[LDA] ScGe2SbTe5 (space group P3m1), +1.2% biaxial strain in the (0001) plane: elastic strain energy = 2.347 meV per atom, average in-plane stress (tensile positive) = 1.075 GPa
[revPBE] Ti₃NbO₈ (space group C2/m, #12), +1.2% uniaxial strain along [100] (remark: doubtful: the run may have ended in a false, metastable or unconverged electronic or spin state): magnetic moment = 0.00 Bohr magnetons per atom
[PET-MAD-S 1.6 (machine-learned potential)] antifluorite Rb2Se (space group Fm-3m), +1.6% biaxial strain in the (110) plane: V/N = 44.0 Å³/atom; vs expt.: unstrained Rb2Se (Fm-3m): volume 42.97 Å³/atom (diffraction)
[PET-OMat-S (machine-learned potential)] Ni₄Pt₂CoMn (space group Pmm2, #25): compression modulus = 179 GPa